Task: estimate the DFT-PBEsol result for GdOH (R-3m) (-1.5% biaxial strain in the (0001) plane).
Answer: calculated energy gap 1.83 eV

Q: What does DFT-PBEsol give for AgInSn (F-43m)?
A: The elastic modulus C44 is 14.62 GPa, the polycrystalline Poisson's ratio ν (Hill average) is 0.400, the aggregate compressional wave velocity VP is 3.249 km s⁻¹, the speed of sound (shear waves, polycrystal) is 1.327 km s⁻¹ and the elastic Debye temperature θD is 154.9 K.

Task: estimate the DFT-PBEsol result for Ba2MnO3 (P-3m1) (at 8 GPa).
Answer: net magnetic moment μ 0.83 μB/atom

When BaCu2S2 (Pnma) is measured, the volume is 19.51 Å³/atom (diffraction).
Task: estimate the DFT-r2SCAN result for beta-BaCu2S2.
Answer: cell volume per atom 19.1 Å³ per atom

Q: What does DFT-HSE06 give for NbMoCu2Al4 (P-4m2)?
A: The density of states N(E) averaged over approximately EF ± 0.4 eV is 0.458 states/eV per atom.

Task: estimate the DFT-HSE06 result for Nb2Rh2GaBi (I-42d).
Answer: elastic Debye temperature θD 330.7 K

Task: estimate the DFT-PBEsol result for Ag5Pt2 (I4/mmm).
Answer: density of states N(E) averaged over approximately EF ± 0.2 eV 0.618 states/eV per atom, GH 47.25 GPa, Young's modulus E in the Hill approximation 128.6 GPa, elastic modulus C11 248.6 GPa, elastic modulus C12 90.37 GPa and elastic modulus C13 131.2 GPa

Task: estimate the DFT (LDA) result for Nb3WTe2S2Se4 (Pm) (remark: doubtful: it includes the strain energy of another functional's geometry).
Answer: formation energy from the elements -0.80 eV atom⁻¹

Task: estimate the PET-OMat-S (machine-learned potential) result for CsNaMgPb (Ama2) (+1.5% uniaxial strain along [001]).
Answer: cell volume per atom 42.4 Å³ per atom

Q: What does DFT (LDA) give for C8H7SbTe2 (P21) (remark: doubtful: it includes the strain energy of another functional's geometry)?
A: The formation energy from the elements is 0.28 eV atom⁻¹.

Q: What does DFT-PBEsol give for TaTcIrAl (P42/mmc)?
A: The cell volume per atom is 14.7 Å³ per atom.

Q: What does DFT-PBEsol give for Sn2CrTe2F2 (P-4m2) (+1.5% biaxial strain in the (001) plane) (remark: not the ground state)?
A: The cell volume per atom is 22.5 Å³ per atom.

Task: estimate the PET-MAD-S 1.6 (machine-learned potential) result for InAl3AsSb3 (Pmm2).
Answer: cell volume per atom 29.0 Å³ per atom

Task: estimate the PET-MAD-S 1.6 (machine-learned potential) result for MoWO6 (P4mm) (-2% biaxial strain in the (001) plane).
Answer: softest optical mode frequency at q = 0 (negative if unstable) -133.9 cm⁻¹

Q: What does AM05 give for CaNiCl4 (I4/mcm)?
A: The formation energy from the elements is -1.41 eV atom⁻¹.

In experiments on CO2 (cubic, Pa-3), the density is 1.56 g/cm³ (194 K).
Q: What does HSE06+D3 give for carbon dioxide (CO2) (P42/mnm)?
A: The c is 4.817 Å, the theoretical density is 1.607 g cm⁻³, the mean nearest-neighbour (NN) spacing is 1.162 Å, the minimum distance from O to its nearest neighbors is 1.162 Å and the distance from oxygen to the furthest atom in its first coordination sphere is 1.162 Å.

In the lab, TiRu (B2, Pm-3m) shows a band gap of 0 eV (a metal, no gap).
Task: estimate the DFT-r2SCAN result for TiRu (Imma).
Answer: calculated energy gap 0.00 eV

Experimentally, Ca3SiO5 (phase not stated) has a Young's modulus of 135 GPa.
Q: What does rigid-ion Morse (force field) give for tricalcium silicate (Ca3SiO5) (I4/mcm)?
A: The GH is 54.61 GPa, the Young's modulus E in the Hill approximation is 138.0 GPa, the elastic modulus C11 is 150.9 GPa, the elastic modulus C12 is 56.11 GPa, the elastic modulus C13 is 74.17 GPa and the elastic modulus C33 is 169.0 GPa.

Task: estimate the DFT-r2SCAN result for Mo4CrMn3 (P4/mmm) (+3% biaxial strain in the (001) plane) (remark: doubtful).
Answer: net magnetic moment μ 0.60 μB/atom

Q: What does PET-OMat-S (machine-learned potential) give for Ni5PtAl2 (I4/mmm)?
A: The formation energy from the elements is -0.49 eV atom⁻¹.

Q: What does TASK give for LaSH (P-6m2) (at 6 GPa)?
A: The directionally averaged hole effective mass (harmonic mean) is 0.470 m_e.

Q: What does AM05 give for Ti2Fe2RhPdAl2 (P-4m2)?
A: The calculated energy gap is 0.00 eV.

Task: estimate the DFT-r2SCAN result for ZrTiN2 (C2) (-1.5% biaxial strain in the (010) plane).
Answer: density of states N(E) averaged over approximately EF ± 0.4 eV 0.388 states/eV per atom, E(ε) − E(0) 8.353 meV per atom and average in-plane stress (σxx + σyy)/2 (tensile > 0) -8.591 GPa

Task: estimate the rVV10 result for C24H15NF6O8S8 (P-1).
Answer: theoretical density 2.074 g cm⁻³, mean nearest-neighbour (NN) spacing 1.336 Å, unit-cell parameter a 7.338 Å, b 9.606 Å, c 10.32 Å and mean bond length between the N site and its 6 nearest neighbours 1.863 Å

Q: What does DFT-r2SCAN give for Ti3Fe4Ga (P4/mmm) (+4.5% biaxial strain in the (001) plane, other dimensions held)?
A: The E(ε) − E(0) is 67.95 meV per atom and the average in-plane stress (σxx + σyy)/2 (tensile > 0) is 18.22 GPa.

Q: What does HISS+SOC give for TaV2Ni6Mg3 (Cmmm)?
A: The density of states N(E) averaged over approximately EF ± 0.4 eV is 0.381 states/eV per atom.

Task: estimate the DFT-PBEsol result for RhAg3Cu4 (I4/mmm).
Answer: density of states N(E) averaged over approximately EF ± 0.2 eV 0.326 states/eV per atom, GH 41.73 GPa, Young's modulus E in the Hill approximation 114.9 GPa, elastic modulus C11 230.7 GPa, elastic modulus C12 88.71 GPa and elastic modulus C13 151.5 GPa

Q: What does DFT-r2SCAN give for SrCu2SnSb2 (P-3m1)?
A: The compression modulus is 56 GPa.

Q: What does DFT-HSE06 give for CaPtO3 (P63mc)?
A: The calculated minimum direct band gap is 3.889 eV and the directionally averaged hole effective mass (harmonic mean) is 1.749 m_e.

Task: estimate the DFT-PBEsol result for HfCrPd6 (P4/mmm).
Answer: theoretical density 12.15 g cm⁻³, mean nearest-neighbour (NN) spacing 2.742 Å, unit-cell parameter a 3.905 Å, c 7.787 Å and mean bond length between the Pd site and its 12 nearest neighbours 2.758 Å

Q: What does MACE-MPA-0 (machine-learned potential) give for Ta3Co4Al (P4/mmm)?
A: The compression modulus is 223 GPa.

Q: What does HSE06@PBE give for Mg3ZnGe2Si2O12 (P1)?
A: The calculated energy gap is 5.09 eV.